First-principles data

ordered Ta0.5Nb0.5N (Ama2, No. 40) by DFT (PBE) → crystallographic density Dx 11.46 g/cm^3, average nearest-neighbor distance 2.229 Å, unit cell dimension a 5.782 Å, b lattice parameter 5.912 Å, length of lattice vector c 10.24 Å
PdSe (P63mc) by r2SCAN meta-GGA → crystallographic density Dx 7.006 g/cm^3, average nearest-neighbor distance 2.444 Å, unit cell dimension a 3.740 Å, length of lattice vector c 7.257 Å, minimum nearest-neighbour distance for Pd 2.444 Å [lab value: PdSe (P42/m): density = 7.8 g/cm³]
Pb2Ni3PtSi2 (Pm, No. 6) by DFT (PBE) → crystallographic density Dx 10.53 g/cm^3, average nearest-neighbor distance 2.427 Å, unit cell dimension a 6.035 Å, b lattice parameter 3.533 Å, length of lattice vector c 6.225 Å, conventional unit cell angle β 90.77 °
Pb3Cd2Se2Te3 (Cm, No. 8) by r2SCAN meta-GGA → crystallographic density Dx 6.260 g/cm^3, average nearest-neighbor distance 2.822 Å, unit cell dimension a 13.75 Å, b lattice parameter 4.526 Å, length of lattice vector c 13.33 Å, conventional unit cell angle β 117.5 °
CrMgF4 (Cmmm, No. 65) by DFT (PBE) → crystallographic density Dx 3.458 g/cm^3, average nearest-neighbor distance 1.995 Å, unit cell dimension a 6.596 Å, b lattice parameter 6.763 Å, length of lattice vector c 3.278 Å, Cr-site bond length averaged over the 6 nearest neighbours 2.112 Å
In2CuGeO6 (P-6m2, No. 187) by DFT-LDA → crystallographic density Dx 6.739 g/cm^3, average nearest-neighbor distance 1.932 Å, unit cell dimension a 3.397 Å, length of lattice vector c 11.39 Å, Cu-site bond length averaged over the 5 nearest neighbours 1.948 Å
SeMoO6 (Cmmm) by DFT (PBE) → crystallographic density Dx 4.136 g/cm^3, average nearest-neighbor distance 1.818 Å, unit cell dimension a 7.178 Å, b lattice parameter 12.32 Å, length of lattice vector c 7.379 Å, Se-site bond length averaged over the 6 nearest neighbours 1.819 Å
MoTiS5 (Pm, No. 6) by DFT (PBE) → crystallographic density Dx 3.116 g/cm^3, average nearest-neighbor distance 2.330 Å, unit cell dimension a 4.651 Å, b lattice parameter 4.557 Å, length of lattice vector c 7.723 Å, conventional unit cell angle β 98.06 °
AlAuCu2 (F-43m, No. 216) by DFT (PBEsol) → crystallographic density Dx 10.74 g/cm^3, average nearest-neighbor distance 2.602 Å, unit cell dimension a 6.010 Å, Al-site bond length averaged over the 8 nearest neighbours 2.602 Å
MgSiO3 (magnesium metasilicate) (Pnma, No. 62) by DFT (PBE) → crystallographic density Dx 3.968 g/cm^3, average nearest-neighbor distance 1.854 Å, unit cell dimension a 4.982 Å, b lattice parameter 6.982 Å, length of lattice vector c 4.831 Å, minimum nearest-neighbour distance for Mg 2.037 Å [lab value: density = 4.108 g/cm³ (orthorhombic perovskite), a = 4.93, b = 6.899, c = 4.778 Å (diffraction, on the paper's own axes)]
ordered Zr0.5Ti0.5O2 (Pc, No. 7) by DFT (PBE) → crystallographic density Dx 5.014 g/cm^3, average nearest-neighbor distance 1.924 Å, unit cell dimension a 4.999 Å, b lattice parameter 5.001 Å, length of lattice vector c 5.413 Å, conventional unit cell angle β 96.33 ° [lab value: Zr0.5Ti0.5O2 (orthorhombic, Pbcn): density = 5.15 g/cm³ (theoretical density from unit cell)]
Cd2SbVAs4 (Pmm2, No. 25) by r2SCAN meta-GGA → crystallographic density Dx 5.360 g/cm^3, average nearest-neighbor distance 2.502 Å, unit cell dimension a 4.189 Å, b lattice parameter 8.681 Å, length of lattice vector c 5.941 Å, V-site bond length averaged over the 4 nearest neighbours 2.348 Å